First-principles data

monoclinic W2Ru3Ni (No. 8), +1.2% biaxial strain in the (100) plane / PBEsol / average volume per atom: 14.0 Å3/atom
monoclinic Cs2Hg2Te3 (No. 12) / PET-OMat-S (machine-learned potential) / average volume per atom: 44.6 Å3/atom
Ta2WMo5 (I4/mmm) / PBEsol / average volume per atom: 15.9 Å3/atom
tetragonal YbGa2Al2 (No. 139) / r²SCAN-L / average volume per atom: 19.1 Å3/atom
trigonal KZnCoH6 (No. 149), at 5 GPa / r2SCAN / average volume per atom: 9.6 Å3/atom
CaIn5O8 (F-43m), at 5 GPa / SevenNet-0 (machine-learned potential) / average volume per atom: 14.2 Å3/atom
triclinic ordered ZnTe0.4S0.2Se0.4 (No. 1), P1 order with 39% unlike pairs / PBEsol / average volume per atom: 23.7 Å3/atom
tetragonal Al3N2As (No. 119), +0.75% biaxial strain in the (001) plane / TM / average volume per atom: 13.6 Å3/atom
tetragonal ZrGeO4 (No. 125), +2% biaxial strain in the (001) plane / rev-vdW-DF2 / average volume per atom: 10.7 Å3/atom; vs experiment: unstrained ZrGeO4 (I41/a): volume 10.41 Å³/atom (diffraction)
MgMnRu4Ga2 (P4/mmm), P4/mmm order with 67% unlike pairs / PBEsol / average volume per atom: 13.4 Å3/atom
YLuSi2 (Amm2) / HSEsol / average volume per atom: 20.4 Å3/atom
tetragonal Ta3PdPt2 (No. 123) / EAM (force field) (remark: doubtful: it relaxed to a cell whose proportions differ from the given one's by over 8%) / average volume per atom: 16.6 Å3/atom
trigonal Ag2SnBi (No. 156) / PBEsol / average volume per atom: 23.7 Å3/atom
cubic ZnRhTe (No. 216), +1.2% biaxial strain in the (110) plane / PET-OMAD-S (machine-learned potential) / average volume per atom: 19.1 Å3/atom
tetragonal MgIn2S4 (No. 97), at 4 GPa / PET-OMat-S (machine-learned potential) / average volume per atom: 21.4 Å3/atom; vs experiment: MgIn2S4 (Fd-3m) at ambient pressure: volume 21.80 Å³/atom (diffraction)
orthorhombic NbPdSi (No. 62) / HSE12 / average volume per atom: 14.9 Å3/atom
Ca4Au2Se (P21/m) / r2SCAN / average volume per atom: 30.6 Å3/atom
Pt7Pd2 (P-62m) / HSE06 / average volume per atom: 15.2 Å3/atom
orthorhombic TaCd (No. 67) / LDA / average volume per atom: 18.0 Å3/atom
La3Se2S (Immm) / MACE-MPA-0 (machine-learned potential) / average volume per atom: 27.3 Å3/atom
rhombohedral Hf3NbC2N2 (No. 166) / PBEsol / average volume per atom: 11.5 Å3/atom
monoclinic MgGa2HfN4 (No. 10) / PBEsol / average volume per atom: 10.2 Å3/atom
PdCu2In2 (R-3m) / LDA / average volume per atom: 15.4 Å3/atom
hexagonal Pd2Au3CoIn3 (No. 189), at 5 GPa / PET-OMat-S (machine-learned potential) / average volume per atom: 17.2 Å3/atom